Q: What does B1WC give for KBr$_2$ (potassium bromide) (space group C2/m, #12)?
A: The calculated band gap is 3.43 eV.

Q: What does DFT-PBEsol give for SrPtH$_2$ (strontium platinum hydride) (space group R$\bar{3}$m, #166) (remark: doubtful)?
A: The mean electronic relative permittivity is 8.368 and the long-wavelength refractive index (mean over directions) is 2.893.

Q: What does PET-OMat-S (machine-learned potential) give for CaMgGe (space group F-43m)?
A: The bulk modulus is 36 GPa.

Task: estimate the DFT (r2SCAN) result for Fe3Al (space group Fm-3m).
Answer: volume 12.1 Å³/atom

Task: estimate the hybrid DFT (HSE06) result for LiScPtSi (lithium scandium platinum silicide) (space group F$\bar{4}$3m, #216) (-2% biaxial strain in the (001) plane).
Answer: calculated band gap 1.56 eV

Q: What does evGW0@r2SCAN give for Y2Sc2AlN5 (space group R3m)?
A: The calculated band gap is 0.85 eV.

Q: What does DFT (r2SCAN) give for 2H-SiC?
A: The calculated band gap is 2.65 eV.
In the lab, it shows a band gap of 3.2 eV (2H).

Q: What does SG4 give for In$_2$AlP$_2$As (space group I$\bar{4}$m2, #119) (at 2 GPa)?
A: The volume is 23.6 Å³/atom.

Q: What does DFT-PBEsol give for rhombohedral LaAlO$_3$ (space group R$\bar{3}$c, #167)?
A: The lowest optical phonon at the zone centre (negative if imaginary) is 27.67 cm⁻¹, the mean lattice thermal conductivity at 300 K is 8.210 W/(m K), the lattice thermal conductivity across the c axis at 300 K is 7.460 W/(m K), the lattice thermal conductivity along the c axis at 300 K is 9.712 W/(m K) and the mean lattice thermal conductivity at 300 K with a single isotope of each element is 8.218 W/(m K).
When it is measured, the thermal conductivity is 0.32 W/(cm K) (single crystal, substrate at superconducting YBCO bolometer operating temperature) and the thermal conductivity is 11.5 W/(m K) (295 K, dc heated bar).

Q: What does PET-OMAD-S (machine-learned potential) give for Cd$_5$STe$_4$ (space group Imm2, #44)?
A: The mean lattice thermal conductivity at 300 K is 3.215 W/(m K) and the mean lattice thermal conductivity at 300 K with a single isotope of each element is 3.249 W/(m K).

Q: What does PET-MAD-S 1.6+D3(BJ) (machine-learned potential) give for Li$_5$PS (space group P4/mmm, #123) (+0.8% uniaxial strain along [001])?
A: The volume is 13.8 Å³/atom.

Q: What does BEEF-vdW give for the Zn-Mg compound ZnMg (space group R$\bar{3}$m, #166)?
A: The volume is 19.5 Å³/atom.